DFT results

Calculations on ordered Cs0.5RbK0.5S (No. 115) with DFT-r2SCAN yield an atomic volume of 39.4 Å³ per atom.
Calculations on AlAgS2 (No. 156) with DFT-HSE06 yield an atomic volume of 18.4 Å³ per atom. As measured, AlAgS2 (P3m1) has a volume of 18.14 Å³/atom (diffraction).
With DFT-r2SCAN, we obtain for AlIn2As2Sb (No. 119) (pressure: 3 GPa) an atomic volume of 27.2 Å³ per atom.
Calculations on TiN (+1% biaxial strain parallel to (001)) with MEAM (force field) yield an atomic volume of 9.7 Å³ per atom. Measurements on unstrained TiN (Fm-3m) find a volume of 9.51 Å³/atom (diffraction).
With DFT-HSE06, we obtain for Cs3SO4F (No. 215) an atomic volume of 23.7 Å³ per atom.
With DFT-r2SCAN, we obtain for pyrite-type GeN2 (No. 205) (pressure: 20 GPa) an atomic volume of 8.0 Å³ per atom.
Calculations on CdPb6Se7 (No. 139) (+0.5% biaxial strain parallel to (110)) with DFT-r2SCAN yield an atomic volume of 29.0 Å³ per atom.
With DFT-r2SCAN, we obtain for ordered PbSe0.8Te0.2 (No. 12) (uniaxial [001] strain of +0.75%) an atomic volume of 30.6 Å³ per atom.
Calculations on AuIn4Sb5 (No. 160) with DFT-HSE06 yield an atomic volume of 33.8 Å³ per atom.
With rVV10, we obtain for Be4NaAs3 (No. 166) an atomic volume of 16.4 Å³ per atom.
Calculations on InB4N2As3 (No. 160) with SevenNet-0 (machine-learned potential) yield an atomic volume of 13.4 Å³ per atom.
Calculations on Cu2LuLaO2Se2 (No. 99) with DFT-r2SCAN yield an atomic volume of 17.0 Å³ per atom.
Calculations on MoNbSeTe3 (No. 156) (+3% biaxial strain parallel to (0001)) with r²SCAN+rVV10 yield an atomic volume of 26.5 Å³ per atom.
With DFT-PBEsol, we obtain for AlGa3N3Sb (No. 156) an atomic volume of 14.8 Å³ per atom.
Calculations on Pd7Ti (No. 139) (+2.4% biaxial strain parallel to (100)) with DFT-HSE06 yield an atomic volume of 15.1 Å³ per atom.
Calculations on ordered Sr0.25Ca0.75Te0.5S0.5 (No. 65) with DFT-r2SCAN yield an atomic volume of 29.2 Å³ per atom.